{"formula": "HfSn3O8", "sg": "Pmmm", "case": "+1.5% biaxial strain in the (010) plane", "xc": "PBEsol", "lattice constant a [Å]": 3.253, "lattice constant b [Å]": 6.721, "lattice constant c [Å]": 6.892, "density [g/cm³]": 7.303, "mean distance to the nearest neighbour [Å]": 2.081, "shortest distance from Sn to its first shell of neighbours [Å]": 2.063}
{"formula": "Fe2 Ni4 Pd1 Pt1", "sg": "Amm2, no. 38", "xc": "PBEsol", "volume [Å³ per atom]": 11.9}
{"formula": "Al2 Ga1 N1 Sb2", "sg": "Imm2, no. 44", "xc": "PET-OMAD-S (machine-learned potential)", "volume [Å³ per atom]": 21.4}
{"formula": "rhombohedral Al4C3", "sg": "R-3m, no. 166", "case": "+3% biaxial strain in the (0001) plane, other dimensions held", "expt.": "Al4C3 (R-3m): highest zone-centre phonon = 864 cm⁻¹ (the highest of six Raman-active modes, at room temperature, by Raman spectroscopy, on a powder)", "xc": "PBEsol", "remark": "without LO-TO splitting", "highest zone-center phonon frequency [cm⁻¹]": 843}
{"formula": "Cu3 Ta1 Ti2", "sg": "P3m1, no. 156", "case": "at 15 GPa", "xc": "PBE", "density of states within about 0.2 eV of the Fermi level [states/eV per atom]": 0.948}
{"formula": "Cd2SeTe", "sg": "P3m1", "case": "-1% biaxial strain in the (11-20) plane", "xc": "LDA", "lowest optical phonon at the zone centre (negative if imaginary) [cm⁻¹]": 26.70}
{"formula": "I", "case": "sheet", "xc": "WC", "density of states within about 0.4 eV of the Fermi level [states/eV per atom]": 0.491}
{"formula": "Mo1 Re1 S8 W2", "sg": "P-6m2, no. 187", "xc": "GFN1-xTB (tight binding)", "remark": "doubtful: it relaxed to a cell whose proportions differ from the given one's by over 8%", "density of states within about 0.4 eV of the Fermi level [states/eV per atom]": 0.231}
{"formula": "Ge2SbGaTe5", "sg": "P3m1", "case": "-3% biaxial strain in the (0001) plane", "xc": "rev-vdW-DF2", "strain normal to the (0001) plane [%]": 3.171}
{"formula": "Bi1 Sb1 Te3", "case": "sheet", "xc": "LDA", "calculated band gap [eV]": 0.69}
{"formula": "Hf1 Mo1 O5", "sg": "Pmn21, no. 31", "case": "at 4 GPa", "xc": "PBEsol", "longest distance from O to its first shell of neighbours [Å]": 2.021, "change in volume [%]": -2.403}
{"formula": "Ge4 Pb1 Sn1", "sg": "P21, no. 4", "xc": "r2SCAN", "formation energy [eV per atom]": 0.12}
{"formula": "O2 Ti1", "sg": "P42/nmc, no. 137", "case": "on the lattice of HfO2", "xc": "PBEsol", "mean distance to the nearest neighbour [Å]": 1.944, "mean distance from the Ti site to its 4 nearest neighbours [Å]": 1.944}
{"formula": "S5 Se1 Sn3", "sg": "Cm, no. 8", "xc": "PBE+D3(BJ)", "shortest distance from Sn to its first shell of neighbours [Å]": 2.564, "longest distance from Sn to its first shell of neighbours [Å]": 2.701}
{"formula": "O4 V1 W1", "sg": "Pc, no. 7", "case": "on the lattice of TiVO4", "xc": "WC", "remark": "doubtful: the average over energy may be far from the value at the Fermi level itself, and can even change the other way", "density of states within about 0.4 eV of the Fermi level [states/eV per atom]": 0.422}
{"formula": "Sr2TiSnO6", "sg": "P4/mcc", "xc": "LDA", "remark": "doubtful: it includes the strain energy of another functional's geometry", "energy relative to the I4/m order [meV/atom]": 8.350}
{"formula": "monoclinic HfO2", "case": "-1% biaxial strain in the (001) plane", "expt.": "HfO2 (P21/c): a = 5.117, b = 5.175, c = 5.291 Å (on the paper's own axes); unstrained HfO2 (monoclinic, baddeleyite type, P21/c): density = 10.108 g/cm³ (298 K, X-ray density)", "xc": "PBE", "lattice constant a [Å]": 5.112, "lattice constant b [Å]": 5.156, "lattice constant c [Å]": 5.390, "density [g/cm³]": 9.970, "mean distance to the nearest neighbour [Å]": 2.074, "shortest distance from O to its first shell of neighbours [Å]": 2.038}
{"formula": "Al3 As2 P1", "sg": "I-4m2, no. 119", "xc": "PW91", "volume [Å³ per atom]": 22.6}
{"formula": "Ba2 La1 O6 Ta1", "sg": "R-3, no. 148", "case": "-2.25% uniaxial strain along [0001]", "xc": "PBE", "mean electron effective mass [electron masses]": 0.77}
{"formula": "ordered Mg0.5Zn0.5Te", "sg": "P3m1, no. 156", "xc": "r2SCAN", "remark": "doubtful: it includes the strain energy of another functional's geometry", "formation energy [eV per atom]": -0.79}
{"formula": "ordered GaSe0.5S0.5", "case": "sheet, +1.5% biaxial strain in its plane", "xc": "PET-OMAD-S (machine-learned potential)", "energy relative to the unstrained cell [meV/atom]": 3.711, "mean in-plane stress, positive in tension [N/m]": 1.323}
{"formula": "La2 O3", "sg": "P-3m1, no. 164", "case": "-2.4% biaxial strain in the (10-10) plane", "expt.": "La2 O3 (C-form, Ia-3): optical gap = 5.6 eV (film, onset of strong absorption, UV absorption edge)", "xc": "LDA", "calculated smallest direct gap [eV]": 3.811}
{"formula": "Ge1 Pb1 Se2", "sg": "P4/mmm, no. 123", "xc": "PET-OMat-S (machine-learned potential)", "formation energy [eV per atom]": -0.32}
{"formula": "CsNaTe", "sg": "P4/nmm", "case": "on the lattice of CsNaSe", "xc": "PBE", "remark": "without LO-TO splitting", "highest zone-center phonon frequency [cm⁻¹]": 201}
{"formula": "Bi2 Ge2 Se1 Te4", "sg": "Cm, no. 8", "xc": "PBEsol", "remark": "doubtful: the gap is so narrow that the bands may be inverted", "mean electron effective mass [electron masses]": 0.34}
{"formula": "SnSi3", "sg": "R3m", "case": "on the lattice of GeSi3", "xc": "SevenNet-0 (machine-learned potential)", "remark": "without LO-TO splitting", "highest zone-center phonon frequency [cm⁻¹]": 471}
{"formula": "Rh1 Ru3", "sg": "P-6m2, no. 187", "xc": "MACE-MPA-0 (machine-learned potential)", "elastic constant C44 [GPa]": 161.2, "Poisson's ratio (Hill average)": 0.261, "longitudinal speed of sound in a polycrystal [km/s]": 6.992, "transverse speed of sound in a polycrystal [km/s]": 3.979, "elastic Debye temperature [K]": 547.5}
{"formula": "Na2 Nb1 O6 Ta1", "sg": "C2, no. 5", "xc": "SevenNet-l3i5 (machine-learned potential)", "shear modulus (Hill average) [GPa]": 24.70, "Young's modulus (Hill average) [GPa]": 66.04, "Poisson's ratio (Hill average)": 0.337, "longitudinal speed of sound in a polycrystal [km/s]": 4.526, "transverse speed of sound in a polycrystal [km/s]": 2.244, "elastic Debye temperature [K]": 310.5}
{"formula": "Mg6SnZnSe8", "sg": "C2/m", "xc": "HSE06@PBE", "calculated smallest direct gap [eV]": 2.186}
{"formula": "Li9 Pb4", "sg": "P63/mmc, no. 194", "xc": "r2SCAN", "density of states within about 0.4 eV of the Fermi level [states/eV per atom]": 0.249}
{"formula": "Pb3ZrTi2S9", "sg": "P-3m1", "xc": "PBE", "volume [Å³ per atom]": 23.7}
{"formula": "B3 N1 P2", "sg": "Imm2, no. 44", "case": "+1% biaxial strain in the (100) plane", "xc": "PET-OMAD-S (machine-learned potential)", "volume [Å³ per atom]": 9.7}